compound; symmetry; case; experiment; theory; result
Sb2OTe2; -; free-standing 2D crystal, -1.5% biaxial strain in its plane; -; HSE06@PBE; electron affinity 3.6 eV
SnAu5; R32; -; -; DFT-r2SCAN; DOS within ~0.2 eV of EF 0.255 states/eV per atom
Y2Cl3; C2/m; +3.6% biaxial strain in the (001) plane; Y2Cl3 (C2/m): optical gap 1.14 eV (at room temperature, from optical reflectance, on a pressed powder); HSE06@PBE; theoretical smallest direct gap 1.356 eV
Ta3Se4S2; -; sheet, on the lattice of Pt3Se4S2; -; SCAN; work function 5.4 eV
Mn3CoLi2O8; R-3m; +3% uniaxial strain along [11-20], other dimensions held; -; DFT-PBE; "mean nearest-neighbour distance 1.940 Å; shortest O nearest-neighbour distance 1.927 Å; longest center-to-vertex distance in the O coordination polyhedron 1.996 Å"
Cu2CdHfO4; P-3m1; -; -; DFT-PBEsol; magnetic moment per atom 0.0 μB per atom
ordered Mg0.5Zn0.5Se; R-3m; +2% uniaxial strain along [0001]; -; DFT-r2SCAN; wavenumber of the lowest-lying optical phonon at the Brillouin zone centre (negative if imaginary) 56.74 cm-1
ordered CuMnAs0.5Sb0.5; P2_1/m; -4.5% uniaxial strain along [100]; -; DFT-PBE; "longest center-to-vertex distance in the Sb coordination polyhedron 3.006 Å; average transverse strain 2.240 %"